First-principles data

Within HSE06+D3, O1-nickel dioxide (P-3m1) (under +3.6% shear between [1-100] and [0001]) is found to have a min. optical phonon freq. at Γ (imag. as negative) of 574.5 1/cm.

Ti3Sn (Pm-3m) was studied in optB88-vdW, where its DOS within ~0.4 eV of E_F equals 1.534 states/eV per atom.

Within WC, HfZrMo2 (P4/mmm) (on the lattice of HfTaMo2) is found to have a DOS within ~0.2 eV of E_F of 1.508 states/eV per atom and an average Fermi velocity of 4.237 10⁵ m/s.

Ag2Au2SnSb (P4mm) was studied in PBEsol, where its K_0 equals 102 GPa.

Within PBEsol, MgCdGe2P4 (I-4) is found to have a total (electronic + ionic) dielectric constant of 13.3.

Al3NPAs (Imm2) (-3% (001) biaxial strain) was studied in vdW-DF3-opt2, where its strain energy equals 14.95 meV atom⁻¹ and its mean in-plane stress (negative in compression) equals -4.637 GPa.

Within PET-MAD-S 1.6 (machine-learned potential), Hf4Al2CN (P-3m1) is found to have a formation energy of -0.98 eV atom⁻¹.

Within PBEsol, CaZrIr (P4/nmm) is found to have an in-plane ρλ product of 10.08 10⁻¹⁶ Ω m², a (ρλ)_c of 37.20 10⁻¹⁶ Ω m², a ν_VRH of 0.385, a longitudinal sound velocity v_l (polycrystalline) of 3.669 km s⁻¹, a S-wave velocity of the polycrystalline material of 1.588 km s⁻¹ and a Debye temperature from elastic constants of 185.0 K.

Ta2Nb2CN (P3m1) (-1% (0001) biaxial strain) was studied in PET-MAD-S 1.6 (machine-learned potential), where its min. optical phonon freq. at Γ (imag. as negative) equals 48.82 1/cm.

δ′-Ti2N (I41/amd) (-3% biaxial strain in the (100) plane, other dimensions held) was studied in r²SCAN, where its average nearest-neighbor distance equals 2.010 Å, its smallest first-neighbour distance of nitrogen equals 2.007 Å and its largest N–ligand distance in the first coordination shell equals 2.068 Å.

Ta3FeRh2 (P4/mmm) was studied in PBEsol+DMFT, where its highest long-lived on-site d-electron moment in the paramagnetic (PM) phase equals 0.551 μ_B, its largest instantaneous d-electron local moment equals 1.796 μ_B and its quasiparticle mass enhancement factor m*/m_b equals 1.276.

Zr4NiGe (I422) was studied in r2SCAN+rVV10, where its atomic volume equals 19.1 A^3/atom.

MgRuGa (Pmmm) ((100)-plane biaxial strain: +2.4%, cell clamped out of plane) was studied in r2SCAN+rVV10, where its DOS within ~0.2 eV of E_F equals 0.644 states/eV per atom, its average Fermi velocity equals 4.321 10⁵ m/s, its strain energy equals 12.84 meV atom⁻¹ and its mean in-plane stress (negative in compression) equals 4.559 GPa.

Within PBEsol, SrHfCu4Al2 (P-6m2) is found to have a K_0 of 78 GPa.

Y2SSe2 (R-3m) was studied in r²SCAN, where its calculated minimum direct band gap equals 2.531 eV.

NiAu2In4 (R-3m) was studied in PBEsol, where its atomic volume equals 21.0 A^3/atom.

Within r2SCAN+SOC, Ti4GaC2Se (P-6m2) is found to have a calculated band gap E_g of 0.00 eV.

Within MACE-MPA-0 (machine-learned potential), Mg2ZnCdTe4 (I-4) is found to have a K_0 of 36 GPa.

Sc4GaB3O12 (P-1) was studied in r²SCAN, where its atomic volume equals 11.5 A^3/atom.

Within HSE06, BaSr3Hg4In4 (Pm) is found to have a DOS within ~0.4 eV of E_F of 0.406 states/eV per atom.

Within SevenNet-0 (machine-learned potential), Pt2CuB (P-3m1) (remark: doubtful: it relaxed to a cell whose proportions differ from the given one's by over 8%; without LO-TO splitting) is found to have a highest Γ-point phonon frequency of 436 1/cm.

Ba2SrCaO4 (P2/m) (+1.8% shear strain between [100] and [010]) was studied in r²SCAN, where its average nearest-neighbor distance equals 2.570 Å, its smallest first-neighbour distance of oxygen equals 2.514 Å and its largest O–ligand distance in the first coordination shell equals 2.748 Å.

Within HSE06, CuPS3 (P42/mnm) (P = 4 GPa) is found to have a calculated minimum direct band gap of 2.368 eV. In the lab, CuPS3 (P42/mnm) at ambient pressure shows a band gap of 2.2 eV (298 K, UV-vis diffuse reflectance).

Within LDA, Zn2CdHgS3Se (Amm2) (remark: doubtful: it includes the strain energy of another functional's geometry) is found to have a formation energy of -0.61 eV atom⁻¹.